| Compound | Space group | System | Theory | Result | experiment |
|---|---|---|---|---|---|
| AgAt4Li3 | I-42m, no. 121 | - | r²SCAN+rVV10 | average QTAIM charge of Li 0.89 e; average QTAIM charge of Ag 0.25 e; average QTAIM charge of At -0.73 e | - |
| C8H15ClN4O3 | P-1, no. 2 | - | r²SCAN+rVV10 | EFG V_zz (Cl) -1.32 ×10²¹ V/m²; asymmetry parameter η of the Cl EFG tensor 0.52; abs(C_Q) for Cl 2.61 MHz; highest pure quadrupole resonance frequency of chlorine 1.36 MHz | - |
| wurtz-stannite Cu2MnS4Si | - | - | DFT (r2SCAN) | largest spin magnetic moment in an atom-centered sphere 4.17 μ_B; energy difference E_non-AM − E_AM between the most stable non-altermagnetic and altermagnetic orders -5.4 meV per magnetic atom | ordered moment = 4.1 μB (for Mn, 2 K, neutron powder diffraction) |
| CdMn2O4 | I41/amd, no. 141 | - | r²SCAN+U | m* of holes parallel to the (001) plane 4.4 m_0; c-axis hole effective mass 1.1 m_0 | - |
| IrLa3Sn | Pnma, no. 62 | - | DFT (r2SCAN) | average QTAIM charge of La 1.28 e; average QTAIM charge of Ir -2.02 e; average QTAIM charge of Sn -1.81 e | - |
| ordered Zr0.5Ti2.5Mn2 | P4/mmm, no. 123 | - | DFT (r2SCAN) | cell volume per atom 14.9 Å^3/atom | - |
| GdH8Pu2 | Immm, no. 71 | gadolinium-155 Mössbauer spectra | DFT (r2SCAN) | gadolinium isomer shift δ_IS (rel. to source in SmPd3 matrix) 0.52 mm/s; nuclear quadrupole coupling constant of gadolinium 3.68 mm/s; EFG V_zz (Gd) 8.36 ×10²¹ V/m²; asymmetry parameter η of the Gd EFG tensor 0.26 | - |
| BEuRu | P4/nmm, no. 129 | - | r²SCAN+rVV10 | average QTAIM charge of Eu 0.85 e; average QTAIM charge of Ru -0.44 e; average QTAIM charge of B -0.40 e | - |